First-principles data

1. orthorhombic lanthanum orthotantalate, -2.4% (001) biaxial strain: PBE lattice constant a 3.877 Å, lattice constant b 14.63 Å, lattice constant c 5.809 Å, density 7.737 g/cm³, mean distance to the nearest neighbour 2.025 Å, shortest distance from Ta to its first shell of neighbours 1.900 Å; vs experiment: LaTaO4 (Cmc21): a = 3.948, b = 14.688, c = 5.679 Å (diffraction, on the paper's own axes)
2. orthorhombic NbTa$_3$Se$_{16}$I$_2$ (F222, no. 22), uniaxial strain ε = -2% along [001]: PBEsol lattice constant a 12.78 Å, lattice constant b 13.38 Å, lattice constant c 13.11 Å, density 6.381 g/cm³, mean distance to the nearest neighbour 2.520 Å, shortest distance from Ta to its first shell of neighbours 2.584 Å
3. 4H-carborundum (P6$_3$mc, no. 186), +1.5% (0001) biaxial strain: PBE lattice constant a 3.140 Å, lattice constant c 10.10 Å, density 3.087 g/cm³, mean distance to the nearest neighbour 1.905 Å, shortest distance from Si to its first shell of neighbours 1.901 Å, longest distance from Si to its first shell of neighbours 1.918 Å; vs experiment: unstrained SiC (4H, P63mc): a = 3.08 Å (may contain about 1 at% Al, X-ray diffraction), density 3.2 g/cm³
4. Ag3AuCu2Sn2 (Amm2), -2.25% biaxial strain in the (001) plane: PBEsol lattice constant a 4.493 Å, lattice constant b 5.785 Å, lattice constant c 10.27 Å, density 11.01 g/cm³, mean distance to the nearest neighbour 2.768 Å, shortest distance from Cu to its first shell of neighbours 2.686 Å
5. tetragonal barium lead hafnium oxide BaPbHf$_2$O$_6$ (P4/mmm, no. 123), -3% (001) biaxial strain: PBEsol lattice constant a 4.008 Å, lattice constant c 8.398 Å, density 9.817 g/cm³, mean distance to the nearest neighbour 2.189 Å, shortest distance from Hf to its first shell of neighbours 2.004 Å, longest distance from Hf to its first shell of neighbours 2.122 Å
6. rhombohedral SnZn$_2$SiO$_6$ (R3, no. 146): PBEsol lattice constant a 5.078 Å, lattice constant c 13.69 Å, density 6.090 g/cm³, mean distance to the nearest neighbour 1.876 Å, shortest distance from Zn to its first shell of neighbours 1.979 Å, longest distance from Zn to its first shell of neighbours 2.248 Å
7. monoclinic As$_4$SeS (Pc, no. 7), under 1 GPa pressure: r²SCAN+D3(BJ) lattice constant a 6.348 Å, lattice constant b 10.61 Å, lattice constant c 3.861 Å, density 5.302 g/cm³, mean distance to the nearest neighbour 2.354 Å, shortest distance from S to its first shell of neighbours 2.228 Å
8. tetragonal platinum lead antimonide Pt$_6$PbSb (P4/mmm, no. 123), uniaxial strain ε = +0.75% along [110]: PBE lattice constant a 4.127 Å, lattice constant c 8.139 Å, density 17.96 g/cm³, mean distance to the nearest neighbour 2.869 Å, shortest distance from Pt to its first shell of neighbours 2.857 Å, longest distance from Pt to its first shell of neighbours 2.940 Å